AlAsGaIn2Sb3 (#1), (001) in-plane biaxial strain of -1% by HSE06 => volume per atom 30 Å^3/atom
SeTeY2 (#160), ε_[11-20] = -0.75%, uniaxial by r2SCAN+SOC => calculated band gap Eg 0.0 eV
PdSeTe (#14), ε_[010] = -0.8%, uniaxial by r2SCAN+rVV10 => density of states within about 0.4 eV of the Fermi energy 0.480 states/eV per atom, energy difference ΔE with respect to the unstrained lattice 0.221 meV/atom, uniaxial stress (tension positive) -0.313 GPa
AlGeP (#156) by SCAN+rVV10 => ΔEf -0.4 eV/atom
RbAu intermetallic (#225) by CHGNet 0.3.0 (machine-learned potential) => volume per atom 45 Å^3/atom [expt.: RbAu (Pm-3m): volume 34.41 Å³/atom (293 K, diffraction)]
Mg3Hf3NiPd5 (Cmm2) by r2SCAN => density of states within about 0.4 eV of the Fermi energy 0.532 states/eV per atom, maximum zone-centre vibrational frequency of the computational cell 265.6 cm⁻¹, energy of mixing ΔE_mix (reference states: MgHfPd2 and MgHfNi2, both in space group P4/mmm) 1.544 meV/atom
CNTa2 (#38) by SOGGA => calculated band gap Eg 0.0 eV
NbRhSn intermetallic (#216), ε_[111] = +1.5%, uniaxial by evGW0@r2SCAN => calculated band gap Eg 1.0 eV
BrCl5Fr2Mn2 (#38), ε_[100] = +2.4%, uniaxial by HSE06 (remark: not the ground state) => volume per atom 32 Å^3/atom
niobium molybdenum sulfide NbMoS4 (#6) by r2SCAN+D3(BJ) => density of states within about 0.4 eV of the Fermi energy 0.483 states/eV per atom, maximum zone-centre vibrational frequency of the computational cell 399.5 cm⁻¹
CaIrNiSi2 (I-4m2) by r2SCAN => ΔEf -0.8 eV/atom
titanium tin sulfide TiSnS4 (#156), (0001) in-plane biaxial strain of -3% by PET-OMat-S+D3(BJ) (machine-learned potential) => volume per atom 20 Å^3/atom